First-principles data

TaZnGaSi in I-4m2 was studied in DFT (r2SCAN), where its resistivity times mean free path, ρλ (in the basal plane) equals 13.56 10⁻¹⁶ Ω m² and its resistivity times mean free path, ρλ (along c) equals 20.64 10⁻¹⁶ Ω m².
Within DFT (PBEsol), TaCu2 in I4/mmm is found to have a density of states within about 0.2 eV of the Fermi level of 0.774 states/eV per atom and a mean Fermi velocity of 5.517 10⁵ m/s.
ordered Cd0.2Hg0.4Zn0.4Se in I-4m2 (+2% equibiaxial strain in (001)) was studied in vdW-DF-cx, where its energy relative to the unstrained cell equals 2.456 meV/atom and its mean in-plane stress, positive in tension equals 0.755 GPa.
YRh2NiB in P4/mmm ([100] axis strained uniaxially by -1%) was studied in hybrid DFT (HSE06) (remark: without LO-TO splitting), where its top optical phonon equals 536 cm-1.
Within DFT (r2SCAN), MoGeO2 in C2/m (biaxially strained by -3% in the (010) plane, cell otherwise fixed) (remark: doubtful; without LO-TO splitting) is found to have a top optical phonon of 631 cm-1.
Within DFT (r2SCAN), AuTaO3 in R-3c is found to have a hole mass (harmonic mean over directions) of 1.260 m_e.
Within DFT (PBEsol), Ca2IrRhN2 in Pmmm is found to have a volume of 15.7 Å³/atom.
WC-type NbN (-2% equibiaxial strain in (10-10)) was studied in DFT (LDA), where its volume equals 10.4 Å³/atom. Measurements on unstrained NbN (P-6m2) find a volume of 10.44 Å³/atom (diffraction).
CsCl-type RhHf was studied in DFT (r2SCAN), where its calculated band gap equals 0.00 eV. As measured, RhHf (phase not stated) has a band gap of 0 eV (a metal, no gap).
VTa3 in P4/mmm was studied in DFT (r2SCAN), where its density equals 14.53 g/cm³, its mean distance to the nearest neighbour equals 2.804 Å, its lattice constant a equals 4.573 Å, its lattice constant c equals 3.245 Å and its mean distance from the Ta site to its 8 nearest neighbours equals 2.804 Å.
Within hybrid DFT (HSE06), BaCuO2 in Cmmm is found to have a volume of 15.1 Å³/atom.
Zr2NbAu in P4/mmm was studied in DFT (PBEsol), where its elastic constant C13 equals 114.4 GPa, its elastic constant C33 equals 173.3 GPa, its elastic constant C44 equals 62.59 GPa, its Drude plasma energy (mean over directions) equals 5.104 eV, its Drude plasma energy (in the basal plane) equals 5.301 eV and its Drude plasma energy (along c) equals 4.687 eV.
SnZr2S3Se3 in P3m1 was studied in r²SCAN+D3(BJ), where its density equals 4.819 g/cm³, its mean distance to the nearest neighbour equals 2.611 Å, its lattice constant a equals 3.733 Å, its lattice constant c equals 18.11 Å and its mean distance from the Sn site to its 6 nearest neighbours equals 2.638 Å.
TiPtSi in P-62m was studied in DFT (PBEsol), where its volume equals 14.6 Å³/atom.
NaGaGeSe2S2 in C2 was studied in SCAN, where its mean electron mass equals 0.42 m_e.
Within MACE-MPA-0 (machine-learned potential), CaAgInSi2 in I-4m2 (remark: without LO-TO splitting) is found to have a top optical phonon of 409 cm-1.
Within HISS, Al5PBi2Sb2 in R3m (+1.6% biaxial strain in the (0001) plane, other dimensions held) is found to have a calculated band gap of 0.70 eV.
Within DFT (PBEsol), ordered NiIn0.25Al0.75 in P4/mmm is found to have a density of states within about 0.2 eV of the Fermi level of 0.424 states/eV per atom, a shear modulus (Hill average) of 64.22 GPa, a Young's modulus (Hill average) of 170.1 GPa, an elastic constant C11 of 202.2 GPa, an elastic constant C12 of 142.1 GPa and an elastic constant C13 of 135.9 GPa.
WS3 in P4/nmm was studied in DFT (PBEsol), where its volume equals 29.3 Å³/atom.
Within DFT (r2SCAN), Mg2NiN2 in C2/m (+3% equibiaxial strain in (001)) is found to have a volume of 12.5 Å³/atom.
Within Stillinger-Weber (force field), ordered Zn0.25Cd0.75S0.25Se0.25Te0.5 in Cm is found to have a volume of 28.5 Å³/atom.
Rb2TiBr2Cl4 in I4/mmm was studied in DFT (LDA) (remark: doubtful: it includes the strain energy of another functional's geometry), where its energy of mixing from Rb2TiBr6 and Rb2TiCl6 in the Fm-3m structure equals 3.530 meV/atom.
NbW in Fd-3m was studied in DFT (r2SCAN), where its lattice constant a equals 6.447 Å, its density equals 13.72 g/cm³, its mean distance to the nearest neighbour equals 2.792 Å, its shortest distance from W to its first shell of neighbours equals 2.792 Å and its longest distance from W to its first shell of neighbours equals 2.792 Å.
BaLa in Cmmm was studied in DFT (r2SCAN), where its density equals 4.802 g/cm³, its mean distance to the nearest neighbour equals 3.908 Å, its lattice constant a equals 4.475 Å, its lattice constant b equals 6.408 Å, its lattice constant c equals 6.662 Å and its mean distance from the La site to its 8 nearest neighbours equals 3.960 Å.